First-principles data

* Sc3InB (space group Pm-3m), on the lattice of Sc3InN: PBEsol average nearest-neighbour interatomic distance 2.391 Å, average nearest-neighbor distance at the 6-coordinate B site 2.208 Å
* dipotassium telluride (space group Fm-3m, cubic): r2SCAN atomic volume 45.7 Å^3/atom [experimental value: volume = 45.15 Å³/atom (diffraction)]